Calculated properties

1. K3IrSn12 (Fm-3): r2SCAN+rVV10 E_form -0.1 eV atom⁻¹
2. Dy₂O₂CN₂ (P3̄m1, trigonal): r2SCAN E_form -2.4 eV atom⁻¹
3. Pt₆MgU (P4/mmm, tetragonal): r2SCAN E_form -0.8 eV atom⁻¹
4. Sc5O4N2 (P-3m1): r2SCAN E_form -3.0 eV atom⁻¹
5. Cd₃SiO₅ (P4/nmm, tetragonal): r2SCAN E_form -1.9 eV atom⁻¹
6. AlCu₃LiSbO₆ (P6₃22, hexagonal): r2SCAN E_form -1.7 eV atom⁻¹
7. PtCdMgO₄ (P4₁22, tetragonal): r2SCAN E_form -1.6 eV atom⁻¹
8. BeZnSn2As4 (I-4): r2SCAN E_form -0.3 eV atom⁻¹
9. Na₃Sb₃O₁₄As₂ (P2₁/c, monoclinic): r2SCAN E_form -1.7 eV atom⁻¹
10. Sc₂GeC (P6₃/mmc, hexagonal): r2SCAN E_form -0.8 eV atom⁻¹
11. Nb3Au (P4/mmm): r2SCAN E_form -0.1 eV atom⁻¹
12. Ru3IrGa3Si2 (I4mm): r2SCAN E_form -0.5 eV atom⁻¹
13. LiGeNbO5 (Pnma): r2SCAN E_form -2.4 eV atom⁻¹
14. Ga₂Mo₃W₃ (P4mm, tetragonal): r2SCAN E_form 0.0 eV atom⁻¹
15. CuY₆Cs₅Se₁₂ (P2₁/m, monoclinic): r2SCAN+rVV10 E_form -1.9 eV atom⁻¹
16. WPbO₄ (P2₁3, cubic): r2SCAN E_form -2.1 eV atom⁻¹ [experiment: WPbO4 (I41/a): formation enthalpy -1121 kJ/mol, or -1.937 eV/atom (298 K, Kubaschewski's thermochemical tables)]